LDA run on NaHg₂ in P6/mmm finished: near-Fermi-level density of states (DOS, window half-width ≈ 0.2 eV) = 0.301 states/eV per atom, Fermi velocity averaged over the Fermi surface = 10.33 10⁵ m/s
PBEsol run on TaMoC₂ in P3̄m1, using the TaNbC₂ cell parameters finished: near-Fermi-level density of states (DOS, window half-width ≈ 0.2 eV) = 0.603 states/eV per atom, Fermi velocity averaged over the Fermi surface = 3.447 10⁵ m/s
r2SCAN run on Au₂BiSn in P6̄m2 finished: near-Fermi-level density of states (DOS, window half-width ≈ 0.2 eV) = 0.434 states/eV per atom
PBE run on scandium monoarsenide in Fm3̄m, using the ScSb cell parameters finished: near-Fermi-level density of states (DOS, window half-width ≈ 0.2 eV) = 0.135 states/eV per atom, polarization-averaged intraband plasma energy = 1.929 eV, direction-averaged ρλ = 72.71 10⁻¹⁶ Ω m²
PBE run on NaAlGa in P4/nmm finished: near-Fermi-level density of states (DOS, window half-width ≈ 0.2 eV) = 0.381 states/eV per atom
r2SCAN run on NbWGe4 in P4/mmm, on the lattice of VWGe4 finished: near-Fermi-level density of states (DOS, window half-width ≈ 0.2 eV) = 0.259 states/eV per atom, polarization-averaged intraband plasma energy = 4.040 eV, bare in-plane plasma frequency ω_p,ab = 4.604 eV, intraband plasma frequency ω_p (E ∥ c) = 2.563 eV, direction-averaged ρλ = 19.72 10⁻¹⁶ Ω m², (ρλ)_ab = 15.30 10⁻¹⁶ Ω m²
PBE run on Na in Im-3m finished: near-Fermi-level density of states (DOS, window half-width ≈ 0.2 eV) = 0.462 states/eV per atom, Fermi velocity averaged over the Fermi surface = 10.69 10⁵ m/s, polarization-averaged intraband plasma energy = 5.986 eV, direction-averaged ρλ = 14.16 10⁻¹⁶ Ω m² [experimental value: plasma energy 5.91 eV (from optical plasma edge, core polarisation neglected)]
r2SCAN run on rock-salt tantalum(IV) carbide, +1.2% uniaxial deformation along [001] finished: near-Fermi-level density of states (DOS, window half-width ≈ 0.2 eV) = 0.305 states/eV per atom, Fermi velocity averaged over the Fermi surface = 9.920 10⁵ m/s, polarization-averaged intraband plasma energy = 8.379 eV, bare in-plane plasma frequency ω_p,ab = 8.416 eV, intraband plasma frequency ω_p (E ∥ c) = 8.305 eV, direction-averaged ρλ = 7.059 10⁻¹⁶ Ω m² [experimental value: unstrained TaC (Fm-3m): plasma energy 7.9 eV (fit to optical phase data)]